* CdCs2GeS3O (space group P1): r2SCAN meta-GGA formation energy from the elements -1.20 eV atom⁻¹
* Hg4SSe2Te (space group P1): r2SCAN meta-GGA theoretical energy separation between the highest filled and lowest empty states 0.000 eV
* orthorhombic BeSiN2, point defect W_Si, 1-in-16 replacement: GGA-PBEsol (remark: doubtful: two programs disagree under PBEsol) largest on-site spin moment 0.826 μ_B
* Cu3Ag2F8 (space group C2/m): HSE12s theoretical energy gap 4.24 eV
* WTa2Zr2C5 (space group C2/m): vdW-DF3-opt1 near-Fermi-level density of states (DOS, window half-width ≈ 0.4 eV) 0.286 states/eV per atom
* TaCuGe (space group Pnma), neutral Ta-on-Cu antisite, 24-atom cell: DFT-LDA near-Fermi-level density of states (DOS, window half-width ≈ 0.4 eV) 0.385 states/eV per atom
* AlMn2Mo, (110)-oriented slab, film thickness ~8 Å: r2SCAN meta-GGA (remark: doubtful) net magnetic moment μ 1.13 μ_B/atom
* InAg3La3(010) surface (space group P-1), 11.2 Å thick layer: r2SCAN+SOC work function 2.80 eV
* Sc2Te3(010) surface (space group C2/m), 12.2 Å thick layer: PET-MAD-S 1.6 (machine-learned potential) surface energy per unit area 0.35 J/m^2
* ZnSe (space group R3m), (11-20) surface, 10.0 Å film: GGA-PBEsol electron affinity 3.82 eV; vs measured: ZnSe (F-43m): electron affinity = 4.09 eV (300 K)
* Sn2NbS6 (space group R-3), point defect Sn_i (q = 0), supercell of 36 atoms: r2SCAN+D3(BJ) near-Fermi-level density of states (DOS, window half-width ≈ 0.4 eV) 0.268 states/eV per atom
* Bi4S3Te3 (space group Cm): HSE06+D3(BJ) theoretical energy gap 0.65 eV; vs measured: Bi2Te1.5S1.5 (alloy, R-3m): band gap = 0.2 eV (ARPES at 10-80 K)
* Ir3V (space group Pm-3m): HSE12 near-Fermi-level density of states (DOS, window half-width ≈ 0.4 eV) 0.308 states/eV per atom
* η-Sn4Au(010) surface (space group Ccce), 11.8 Å thick layer: r2SCAN meta-GGA work function 4.09 eV
* Rb2NaMnF6 (space group I4/mmm), (100) surface, 11.7 Å film: HSE06 hybrid DFT surface energy per unit area 0.38 J/m^2
* Sn2GeSi11 (space group Cm), neutral Si vacancy (site 11 of 11), 42-atom cell: DFT-LDA (remark: doubtful: the moment doesn't fit the electron count, so bands are partly filled on this k-mesh) M_tot per cell 1.067 μ_B, largest on-site spin moment 0.079 μ_B
* chalcopyrite GaAgS2 (space group I-42d), point defect Te_Ag, Te doping level: 10%: HSE06 hybrid DFT theoretical largest eigenvalue gap in the neighborhood of the Fermi level 1.292 eV, theoretical energy separation between the highest filled and lowest empty states 1.292 eV, M_tot per cell 1 μ_B, largest on-site spin moment 0.386 μ_B; vs measured: undoped GaAgS2 (I-42d): band gap = 2.73 eV
* CdBa2 (space group I4/mmm): r2SCAN meta-GGA formation energy from the elements -0.26 eV atom⁻¹
* ScGe(101) surface (space group I41/amd), 7.6 Å thick layer: r2SCAN meta-GGA work function 2.79 eV
* ilmenite-type SnZnO3, point defect Fe_Zn, 1-in-8 replacement: r2SCAN+rVV10 M_tot per cell 4.074 μ_B, largest on-site spin moment 3.595 μ_B
* Sn3Ge7C2 (space group Cm): GGA-PBEsol near-Fermi-level density of states (DOS, window half-width ≈ 0.4 eV) 0.195 states/eV per atom
* CrTaC2 (space group P4/mmm), (110) surface, 4.3 Å film: GGA-PBEsol (remark: doubtful) electron spin polarization in an energy window around EF 8.57 %, largest on-site spin moment 0.383 μ_B
* ZnNb4Si (space group P4/mcc), point defect Zn_Si (q = 0), supercell of 24 atoms: HSE06 hybrid DFT near-Fermi-level density of states (DOS, window half-width ≈ 0.4 eV) 0.521 states/eV per atom
* Ge2PtS2Te2 (space group C2/m): r2SCAN+D3(BJ) formation energy from the elements -0.33 eV atom⁻¹
* InCeLaGe2 (space group Cmmm): MACE-MPA-0 (machine-learned potential) G_VRH 31.11 GPa, Hill-averaged Young's modulus 79.58 GPa, maximum zone-centre vibrational frequency of the computational cell 207.1 1/cm, mixing enthalpy with respect to P4/mbm La2InGe2 and P4/mbm Ce2InGe2 7.340 meV/atom, ν (Hill average) 0.279, polycrystalline longitudinal elastic wave velocity vl 3.806 km/s
* Ta2TiW3Mo10 (space group Pmmm): MACE-MPA-0 (machine-learned potential) G_VRH 113.5 GPa, Hill-averaged Young's modulus 302.5 GPa, maximum zone-centre vibrational frequency of the computational cell 271.7 1/cm, mixing enthalpy with respect to P42/mmc TaW2Mo5 and P42/mmc TaTi2Mo5 -26.15 meV/atom, ν (Hill average) 0.333, polycrystalline longitudinal elastic wave velocity vl 6.052 km/s
* SnLi2F6 (space group P42/mnm): PET-OMat-S+D3(BJ) (machine-learned potential) volume per atom 11.5 Å3/atom
* Al6Ga2N7P (space group P3m1), point defect Al_Ga (q = 0) (next to 4 N), 48-atom cell, chemical potentials of the pure elements: r2SCAN+SOC (remark: doubtful: it includes the strain energy of another functional's geometry) ΔEf -1.90 eV
* HgCu2I4 (space group P-42m), point defect S_I, 1-in-16 replacement: GGA-PBEsol substitutional energy 0.68 eV
* K4Ag2SbBi (space group Amm2): BEEF-vdW directionally averaged hole effective mass (harmonic mean) 1.398 m0
* Mg5HfAu6 (space group C2/m): r2SCAN meta-GGA volume per atom 18.0 Å3/atom
* Ru3NbTa2(110) surface (space group P4/mmm), 8.6 Å thick layer: GGA-PBEsol work function 4.63 eV